Calculated properties

With r2SCAN, we obtain for MgY2Ag (P4/mmm) an atomic volume of 25.7 Å³/atom.
With WC, we obtain for WV$_2$C$_2$Si (P6$_3$/mmc) an atomic volume of 11.0 Å³/atom.
Calculations on MgAg$_2$SnTe$_4$ (I$\bar{4}$) (-2.4% uniaxial strain along [100]) with r2SCAN yield an atomic volume of 33.5 Å³/atom.
With HSE03, we obtain for LaPdAuAg (R3m) an atomic volume of 22.5 Å³/atom.
Calculations on CsRbLi$_2$S$_2$ (P4mm) with r2SCAN yield an atomic volume of 25.0 Å³/atom.
Calculations on IrRhPt$_{10}$ (I4/mmm) (+1.5% biaxial strain in the (001) plane) with PET-OMAD-S (machine-learned potential) yield an atomic volume of 14.9 Å³/atom.
With PBEsol, we obtain for germanium disulfide (I4/mcm) an atomic volume of 18.5 Å³/atom. When GeS2 (I-42d) is measured, the volume is 22.88 Å³/atom (diffraction).
With r2SCAN+D3(BJ)-ATM, we obtain for Hg6S2TeSe3 (P1) an atomic volume of 28.9 Å³/atom.
With r2SCAN+rVV10, we obtain for MgHg2Zn3S6 (Cm) an atomic volume of 21.8 Å³/atom.
With PBEsol, we obtain for cesium silver bismuth bromide (Fm$\bar{3}$m) (+1.5% biaxial strain in the (001) plane) an atomic volume of 35.7 Å³/atom.
Calculations on Li3Ag2AuAt6 (P31m) with r2SCAN yield an atomic volume of 37.3 Å³/atom.
Calculations on La$_2$TeH$_4$ (R$\bar{3}$m) with MACE-MPA-0 (machine-learned potential) yield an atomic volume of 16.8 Å³/atom.
Calculations on MgHg$_3$Se$_2$Te$_2$ (Cmm2) with PBEsol yield an atomic volume of 31.1 Å³/atom.
With r2SCAN, we obtain for TiSn (P6/mmm) an atomic volume of 22.7 Å³/atom.
With LDA, we obtain for Sc$_2$SnP (R$\bar{3}$m) an atomic volume of 20.3 Å³/atom.
With r2SCAN, we obtain for MoNi$_3$ (R$\bar{3}$m) an atomic volume of 12.0 Å³/atom. As measured, MoNi3 (Pmmn) has a volume of 11.90 Å³/atom (diffraction).